DFT results

Task: estimate the PBEsol result for rock-salt TaC (space group Fm-3m).
Answer: volume 11.0 Å³ per atom
In experiments on it, the volume is 11.04 Å³/atom (diffraction).